ordered Sc₀.₅Al₀.₅N (P4/mmm)
functional: WC
theoretical smallest direct gap: 0.672 eV

α-cristobalite silica
functional: r2SCAN
theoretical smallest direct gap: 6.333 eV
experiment: SiO2 (P42/mnm): optical gap 8.75 eV (single crystal, 290 K, optical absorption threshold)

LiBaP (P6̄2m), +2.4% equibiaxial strain in (0001), other strain components zero
functional: HSE06
theoretical smallest direct gap: 1.425 eV

Pb₂SnTiO₆ (Pmm2)
functional: LDA
theoretical smallest direct gap: 1.719 eV

AsTaO₄ (Cmmm)
functional: LDA
theoretical smallest direct gap: 1.003 eV

Mg2SSe (R-3m)
functional: PBE0
theoretical smallest direct gap: 4.467 eV

Sr₂ZrTiO₆ (I4/m)
functional: LDA+U
theoretical smallest direct gap: 3.060 eV

ordered Sn₀.₅Si₀.₅Se₂ (P3̄m1)
functional: LDA
remark: doubtful: the gap is so narrow that the bands may be crossed or inverted
theoretical smallest direct gap: 0.583 eV

marcasite FeS2 (Pnnm), -1% biaxial strain in the (001) plane
functional: HSE06
theoretical smallest direct gap: 2.743 eV

lanthanum zirconate pyrochlore, +4.5% uniaxial deformation along [001], cell otherwise fixed
functional: HSE06
theoretical smallest direct gap: 5.489 eV

Mg2ZnO3 (Immm), +2% biaxial strain in the (010) plane, other dimensions held
functional: HSE06@PBE
theoretical smallest direct gap: 4.542 eV

ordered Mg₀.₅Zn₀.₅O (P3m1), under +1.5% shear between [11̄00] and [112̄0]
functional: HSE06@PBE
theoretical smallest direct gap: 3.441 eV
experiment: Mg0.5Zn0.5O (alloy, P63mc): band gap 4.5 eV (film)